First-principles data

Within PBEsol, ordered Sn0.0625Ge0.0625Si0.875 (P-42m, no. 111) (remark: doubtful: the gap is so narrow that the bands may be inverted) is found to have an effective mass of electrons of 0.26 m₀. GeSi2N4 (Pm, no. 6) (-0.8% uniaxial strain along [001]) was studied in PBEsol, where its effective mass of electrons equals 0.42 m₀. Within GLLB-SC, Cd3Zn3S5Se (Cm) is found to have an effective mass of electrons of 0.17 m₀. Within PBE, Ruddlesden–Popper Sr3Ti2O7 (I4/mmm) is found to have an effective mass of electrons of 0.62 m₀. Li2BiNbO6 (R3, no. 146) (-1% biaxial strain in the (10-10) plane) was studied in PBE (remark: doubtful), where its effective mass of electrons equals 0.78 m₀. CdSiMoO6 (P312, no. 149) was studied in BLYP, where its effective mass of electrons equals 1.17 m₀. PbSrZr2O6 (P4/mmm, no. 123) was studied in PBEsol (remark: doubtful), where its effective mass of electrons equals 0.83 m₀. Within PBEsol, ScGaAl2N4 (P3m1) is found to have an effective mass of electrons of 0.93 m₀. A sheet of PtZrTiS6 (+1.5% biaxial strain in its plane) was studied in RPBE, where its effective mass of electrons equals 1.24 m₀. Within PBEsol, GaBP2 (P3m1, no. 156) (remark: doubtful: the gap is so narrow that the bands may be inverted) is found to have an effective mass of electrons of 0.32 m₀. cubic zinc sulphide was studied in PBE, where its effective mass of electrons equals 0.17 m₀. In the lab, ZnS (F-43m) shows an electron mass of 0.34 m_e (zincblende, average mass at zone centre). tausonite (STO) (-1% uniaxial strain along [001]) was studied in r2SCAN, where its effective mass of electrons equals 0.60 m₀. When SrTiO3 (Pm-3m) is measured, the electron mass is 1.8 mₑ (roughly, a density-of-states mass, at light doping, below 9 K, from the electronic specific heat, on Nb-doped single crystals). GaAl2Sb2As (P3m1, no. 156) was studied in mBJ (remark: doubtful: the gap is so narrow that the bands may be inverted), where its effective mass of electrons equals 0.07 m₀. Al6P3As2Sb (P3m1, no. 156) was studied in rSCAN, where its effective mass of electrons equals 0.37 m₀. Within PBEsol, Ca4GeN4 (P21/c, no. 14) (+3% biaxial strain in the (010) plane, other dimensions held) is found to have an effective mass of electrons of 0.31 m₀. Mg3GeO4 (Cm, no. 8) was studied in LDA, where its effective mass of electrons equals 0.42 m₀. CsAuSe (Cmcm, no. 63) (+0.75% biaxial strain in the (001) plane) was studied in PBEsol, where its effective mass of electrons equals 0.35 m₀. Within PBE, InAl2GaPAs3 (Pm) (+1.5% biaxial strain in the (001) plane) is found to have an effective mass of electrons of 0.06 m₀. Within PBEsol, BaBeS4 (P21/c, no. 14) (remark: doubtful) is found to have an effective mass of electrons of 0.63 m₀. Within PBE, Hg2ZnS3 (C2, no. 5) is found to have an effective mass of electrons of 0.47 m₀. LuNbO4 (lutetium niobate) (P-4m2, no. 115) was studied in PBEsol (remark: doubtful), where its effective mass of electrons equals 0.57 m₀. beta-lithium phosphate (+2.4% uniaxial strain along [001]) was studied in PBE, where its effective mass of electrons equals 0.61 m₀. cubic BTO was studied in PBE, where its effective mass of electrons equals 0.60 m₀. Experimentally, BaTiO3 (P4mm) has an electron mass of 6.5 m_e (n-type). Within PBE+D3, Ge3Si3N8 (P-6) (+3% biaxial strain in the (0001) plane) is found to have an effective mass of electrons of 0.37 m₀.